Computed values

[DFT (PBEsol)] LiH in Fm-3m: polycrystalline shear modulus in the Voigt-Reuss-Hill approximation = 44.80 GPa, isotropic Young's modulus in the Voigt–Reuss–Hill (VRH) scheme = 95.77 GPa, elastic stiffness c11 = 90.32 GPa, elastic stiffness c12 = 10.36 GPa, elastic stiffness c44 = 48.34 GPa; vs experiment: shear modulus 36.5 GPa (polycrystal, 298 K, 7Li isotope, Voigt average of single-crystal constants, ultrasound), Young's modulus 78.1 GPa (polycrystal, 298 K, 6Li isotope, ultrasound), C11 67.2 GPa (single crystal, 298 K, 7Li isotope, adiabatic), C12 14.8 GPa (NaCl type, single crystal, 298 K, 7Li isotope, ultrasonic), C44 42.4 GPa (single crystal, ultrasonic sound velocity)
[DFT (PBE)] cubic TiSrO3: polycrystalline shear modulus in the Voigt-Reuss-Hill approximation = 108.8 GPa, isotropic Young's modulus in the Voigt–Reuss–Hill (VRH) scheme = 269.1 GPa, elastic stiffness c11 = 315.5 GPa, elastic stiffness c12 = 98.44 GPa, elastic stiffness c44 = 108.9 GPa; vs experiment: shear modulus 117 GPa (perovskite, isotropic aggregate), Young's modulus 285 GPa, C11 322 GPa (cubic perovskite, resonant ultrasound spectroscopy), C12 104 GPa (cubic perovskite, resonant ultrasound spectroscopy), C44 123.6 GPa (single crystal, 293 K, ultrasonic)
[MACE-MPA-0 (machine-learned potential)] cubic HfO2 in Fm-3m: polycrystalline shear modulus in the Voigt-Reuss-Hill approximation = 111.1 GPa, isotropic Young's modulus in the Voigt–Reuss–Hill (VRH) scheme = 289.9 GPa, elastic stiffness c11 = 581.6 GPa, elastic stiffness c12 = 81.11 GPa, elastic stiffness c44 = 59.91 GPa, Poisson's ratio (Hill) = 0.305; vs experiment: HfO2 (P21/c): shear modulus 109.2 GPa (powder, sonic resonance at room temperature); HfO2 (monoclinic, P21/c): Young's modulus 246 GPa (ceramic, 298 K); HfO2 (phase not stated): Poisson's ratio 0.2
[PET-OMAD-S+D3(BJ) (machine-learned potential)] Zn2Cd2S3Se in Pm: polycrystalline shear modulus in the Voigt-Reuss-Hill approximation = 21.54 GPa, isotropic Young's modulus in the Voigt–Reuss–Hill (VRH) scheme = 58.39 GPa
[PET-OMat-S (machine-learned potential)] Ge5C3 in P-43m: polycrystalline shear modulus in the Voigt-Reuss-Hill approximation = 88.96 GPa, isotropic Young's modulus in the Voigt–Reuss–Hill (VRH) scheme = 215.8 GPa, elastic stiffness c11 = 215.0 GPa, elastic stiffness c12 = 80.23 GPa, elastic stiffness c44 = 107.1 GPa
[PET-MAD-S 1.6 (machine-learned potential)] SnGe5Te6 in Pm: polycrystalline shear modulus in the Voigt-Reuss-Hill approximation = 20.50 GPa, isotropic Young's modulus in the Voigt–Reuss–Hill (VRH) scheme = 49.28 GPa
[PET-MAD-S 1.6 (machine-learned potential)] InAs in P63/mmc: polycrystalline shear modulus in the Voigt-Reuss-Hill approximation = 14.11 GPa, isotropic Young's modulus in the Voigt–Reuss–Hill (VRH) scheme = 39.54 GPa, energy difference ΔE with respect to the wurtzite phase = 291.6 meV/atom; vs experiment: InAs (F-43m): Young's modulus 74 GPa; InAs (zincblende, F-43m): shear modulus 31.4 GPa (isotropic polycrystal average)
[MEAM (force field)] NiFe4 in I4/mmm: polycrystalline shear modulus in the Voigt-Reuss-Hill approximation = 66.82 GPa, isotropic Young's modulus in the Voigt–Reuss–Hill (VRH) scheme = 177.3 GPa, elastic stiffness c11 = 205.1 GPa, elastic stiffness c12 = 149.6 GPa, elastic stiffness c13 = 151.2 GPa, elastic stiffness c33 = 223.6 GPa